Compound, Space group, System, Method, Remark, Result, experimental value
Ti4SiC2Sb, "P-6m2, hexagonal", "(11-20)-oriented surface, 7.8 Å thick layer", HSE06, -, theoretical energy band gap 0.00 eV, -
Hf4ZnAlN2, "P-6m2, hexagonal", "(11-20)-oriented surface, 4.8 Å thick layer", r2SCAN, -, D(E) averaged from about 0.2 eV below to about 0.2 eV above EF 0.653 states/eV per atom, -
MnGa2O4, "C2/m, monoclinic", "(110)-oriented surface, 14.3 Å thick layer", PBEsol, not the ground state, electron affinity 4.19 eV, -
rocksalt ZnO, -, -, MACE-MPA-0 (machine-learned potential), -, volume per atom 10.2 Å³/atom, "ZnO (P63mc): volume 11.90 Å³/atom (293 K, diffraction)"
NbN, "I4_1md, tetragonal", "(110)-oriented surface, 6.1 Å thick layer", LDA, -, electron affinity 3.17 eV, -
TaVN, "P3m1, trigonal", -, PBEsol, -, formation energy -0.96 eV atom⁻¹, -
Mg2Zn3SSe4, "R3m, rhombohedral", -, r2SCAN, -, volume per atom 23.4 Å³/atom, -
Hf4SSe6Te, "P3m1, trigonal", "neutral point defect V_Se (site 5 of 6), 36-atom simulation cell, with respect to the elemental phases", r2SCAN+D3(BJ), -, energy of formation 4.17 eV, -
NbW, "Cmmm, orthorhombic", "(010)-oriented surface, 6.8 Å thick layer", HSE06, doubtful: it includes the strain energy of another functional's geometry, surface energy 3.10 J/m^2, -
Mg4Zn3O7, "R-3m, rhombohedral", -, r2SCAN, -, lattice parameter a 2.993 angstrom; c 51.26 angstrom, -
Sr2PtH6, Cmce, -, PET-MAD-S 1.6 (machine-learned potential), -, volume per atom 12.1 Å³/atom, -
GaAl3P2As2, Amm2, "neutral As vacancy, 32-atom cell, from the pure elements", HSE06, doubtful: it includes the strain energy of another functional's geometry, energy of formation 4.30 eV, -
CaAg2ZnF8, C2/m, "neutral Ag vacancy, 24-atom cell", HSE06, -, D(E) averaged from about 0.4 eV below to about 0.4 eV above EF 0.188 states/eV per atom, -
LiFeN, "Pmn2_1, orthorhombic", "(100)-oriented surface, 7.1 Å thick layer", N12, doubtful: it includes the strain energy of another functional's geometry, surface energy 1.75 J/m^2, -
K4Pd2TeSe3, "Cm, monoclinic", -, SCAN+rVV10, -, CBM effective mass 0.60 m_e, -
Na2Li2ZrO4, C2/m, "neutral Li vacancy, 27-atom cell", vdW-DF-cx, -, total spin moment ms of the cell 1 μB; largest local magnetic moment (spin contribution) 0.186 μB, -